crystal  space group  system  method  result  measured
NaMg2GaTe4  Pmn21  -  the study of doping limits (r2SCAN+rVV10, against HSE06's band edges)  p-type doping limit above the valence-band top 0.91 eV; n-type doping limit below the conduction-band bottom 1.05 eV; lower doping limit 0.91 eV  -
Hf2Al  P6_3/mmc, hexagonal  -  r²SCAN  shear modulus 66 GPa; Young's modulus 168 GPa  -
La2OSeF2  P6_3/m, hexagonal  -  r²SCAN  energy of formation -3.78 eV/atom  -
ZrIr  Cmcm, orthorhombic  -  r²SCAN  volume 18.3 Å³/atom  ZrIr (Pm-3m): volume 18.26 Å³/atom (diffraction)
ZnV3O8  C2/m, monoclinic  -  r2SCAN+U  density 3.89 g/cm³; energy above competing phases 2 meV/atom  -
MgSn4Se5  R-3m, rhombohedral  -  HSE  theoretical band gap 0.00 eV  -
zircon-type NbBO4  -  -  HSE  theoretical least direct gap 4.27 eV; theoretical band gap with spin-orbit coupling 4.24 eV  -
Hg2InGa2AlS8  P-4  -  HSE06+D3  theoretical least direct gap 2.72 eV; theoretical band gap with spin-orbit coupling 2.70 eV; density 4.99 g/cm³; energy above competing phases 27 meV/atom  -
MoAlSi  Fdd2  -  r²SCAN  volume 14.2 Å³/atom  -
Li2Ba2Mg2Al2GeSiN8  P-4, tetragonal  -  HSEsol  energy of formation -1.05 eV/atom  -
Ba6Cm2Mo3O18  P-1, triclinic  -  r2SCAN+U  energy above competing phases 27 meV/atom  -
BiIn3Te4  I4/mmm, tetragonal  -  r2SCAN+rVV10  density 7.13 g/cm³; energy above competing phases 65 meV/atom; cohesive energy 2.88 eV/atom; states at Fermi level 0.59 per eV per atom  -
MgZrO3(11-20) surface  R3c, rhombohedral  against: SiC  band alignment (HSE06, as a correction to r2SCAN)  barrier for electrons from cubic SiC by HSE06 2.65 eV; barrier for holes from cubic SiC by HSE06 1.64 eV; limiting barrier from cubic SiC by HSE06 at the most stable face 1.64 eV  -
W2AlC(10-11) surface  P6_3/mmc, hexagonal  -  r²SCAN  surface energy 2.19 J/m2  -
zinc-blende BeTe(110) surface  -  sites: 1  the study of adsorption in the RPA (on RPBE's orbitals and r2SCAN+rVV10's structures)  adsorption energy of CO in the RPA -0.47 eV  -
Fe4B(111) surface  P-42_1c, tetragonal  -  r²SCAN  surface energy 2.41 J/m2  -